Simulation summary

Within HSE06+D3, Sn₂PtS₃Se₃ in #156 (pressurized to 3 GPa) is found to have a calculated smallest direct gap of 1.922 eV. HfZr₂TaTe₈ in #12 was studied in r²SCAN+rVV10, where its formation energy equals -0.9 eV/atom. Sr2NiCuP2 in P-6m2 was studied in GGA-PBEsol, where its volume equals 20 Å³/atom. Within MACE-MPA-0 (machine-learned potential), Sc₅NbRu₈In₂ in #10 is found to have a formation energy of -0.4 eV/atom. 3R-CuInO₂ (under uniaxial strain of -1.5% in the [1-100] direction) was studied in r²SCAN, where its calculated band gap equals 0.7 eV. Ni₄V₂Ge₅ in #72 (under uniaxial strain of -1% in the [100] direction) was studied in r²SCAN, where its density of states within about 0.4 eV of the Fermi level equals 0.638 states/eV per atom, its energy relative to the unstrained cell equals 0.940 meV/atom and its uniaxial stress, positive in tension equals -2.136 GPa. Within r²SCAN+SOC, PtAg₃ in #139 is found to have a formation energy of 0.0 eV/atom. Within r²SCAN, AlPO₄ in #4 is found to have a density of 2.199 g/cm³, a mean distance to the nearest neighbour of 1.554 Å, a lattice constant a of 4.988 Å, a lattice constant b of 8.281 Å, a lattice constant c of 5.105 Å and a β of the conventional cell of 119.1 °. In the lab, AlPO4 (berlinite, hexagonal, P3121) shows a density of 2.618 g/cm³ (X-ray). Within WC, ordered HgGa₁.₅Al₀.₅In in #71 is found to have a calculated band gap of 0.0 eV. SnPtS4 in P2/c was studied in HSE, where its density equals 5.560 g/cm³, its mean distance to the nearest neighbour equals 2.407 Å, its lattice constant a equals 7.195 Å, its lattice constant b equals 7.201 Å, its lattice constant c equals 12.34 Å and its β of the conventional cell equals 124.3 °. Ta2Fe3Ni4 in C2/m was studied in PBEsol+DMFT, where its calculated band gap equals 0.0 eV. Within GGA-PBEsol, SnZnGe₂O₆ in #146 (R3 site ordering, fraction of unlike pairs = 29%) is found to have a formation energy of -1.4 eV/atom. ScTiNi in P-62m was studied in PET-OMat-S (machine-learned potential), where its formation energy equals -0.3 eV/atom. Co in Im-3m was studied in HSE, where its density of states within about 0.2 eV of the Fermi level equals 0.562 states/eV per atom, its spin polarisation near the Fermi level equals -61.16 % and its largest spin moment on one atom equals 2.154 μB. Measurements on Co (Im-3m) find an ordered moment of 1.7 μB (film, for Co). AlB2-type CrB₂ was studied in HSE, where its elastic constant C13 equals 65.44 GPa, its elastic constant C33 equals 395.6 GPa, its elastic constant C44 equals 169.5 GPa, its largest spin moment on one atom equals 2.470 μB, its Poisson's ratio (Hill average) equals 0.147 and its longitudinal speed of sound in a polycrystal equals 10.03 km/s. Experiment gives it a C13 of 119.7 GPa (single crystal, 300 K, rectangular parallelepiped resonance), a C33 of 343.3 GPa (single crystal, 300 K, rectangular parallelepiped resonance), a C44 of 143.1 GPa (single crystal, 300 K, rectangular parallelepiped resonance), an ordered moment of 0.5 μB (hexagonal C32 (AlB2-type), single crystal, for Cr, neutron scattering) and a Poisson's ratio of 0.206 (single crystal, 300 K, rectangular parallelepiped resonance). Within optB88-vdW, KTaSe₂ in #194 is found to have a hole mass (harmonic mean over directions) of 0.537 m_e, a shear modulus (Hill average) of 41.05 GPa, a Young's modulus (Hill average) of 101.4 GPa, an elastic constant C11 of 117.9 GPa and an elastic constant C12 of 39.43 GPa. PbSi7C3Ge5 in R3m (at 8 GPa) was studied in HSE12, where its calculated band gap equals 0.0 eV. Within r²SCAN, Ga₂GeO₅ in #58 is found to have a lattice constant a of 8.131 Å, a lattice constant b of 8.297 Å, a lattice constant c of 5.863 Å, a density of 4.904 g/cm³, a mean distance to the nearest neighbour of 1.811 Å and a shortest distance from Ga to its first shell of neighbours of 1.892 Å. Experimentally, it has a density of 4.98 g/cm³. Within GFN1-xTB (tight binding), TiMo₂S₈ in #12 (remark: without LO-TO splitting) is found to have a highest zone-center phonon frequency of 419 cm-1. Within PET-OMAD-S+D3(BJ) (machine-learned potential), C₄H₈N₁₀O₈ in #2 (under biaxial strain of -3% in the (001) plane) is found to have a volume of 10 Å³/atom. Experimentally, unstrained C4H8N10O8 (P-1) has a volume of 9.79 Å³/atom (296 K, diffraction). Within HLE17, ordered La₃In₀.₅Ga₀.₅ in #187 (pressurized to 3 GPa) is found to have a density of states within about 0.2 eV of the Fermi level of 1.995 states/eV per atom. Sr₃MoO₆ in #14 (pressurized to 2 GPa) was studied in SevenNet-0 (machine-learned potential), where its volume equals 15 Å³/atom. CdZnSnO₄ in #51 was studied in optB88-vdW (remark: doubtful: it includes the strain energy of another functional's geometry), where its formation energy equals -1.7 eV/atom. Within optB88-vdW, CsCl-type CdLa in #221 is found to have a volume of 30 Å³/atom. In the lab, it shows a volume of 29.66 Å³/atom (diffraction). Ba₂ZnGa in #44 was studied in GGA-PBEsol (remark: doubtful), where its density of states within about 0.2 eV of the Fermi level equals 0.716 states/eV per atom. Within r²SCAN, Fe₂In in #164 is found to have a formation energy of 0.2 eV/atom. Fe₅Pt₄Ni in #123 (under uniaxial strain of -0.75% in the [001] direction) was studied in HSE (remark: doubtful), where its energy relative to the unstrained cell equals 0.503 meV/atom. Within PET-OMAD-S (machine-learned potential), IrGe in #62 is found to have a formation energy of -0.3 eV/atom. Measurements on it find a formation enthalpy of -66.21 kJ/mol (direct synthesis calorimetry). Within PET-OMat-S (machine-learned potential), Co4Pd in I4/mmm (+1.5% biaxial strain in the (100) plane) is found to have a volume of 12 Å³/atom. Sn₆GeSi₅ in #156 was studied in GGA-PBEsol, where its formation energy equals 0.1 eV/atom. Within HSE, Cr₃Sn in #223 is found to have a calculated band gap of 0.0 eV. Within HSE, stannite Cu₂HgSnSe₄ in #121 (under biaxial strain of +1% in the (001) plane) is found to have a calculated band gap of 0.3 eV. Measurements on unstrained Cu2HgSnSe4 (stannite, I-42m) find a band gap of 0.17 eV (300 K, direct).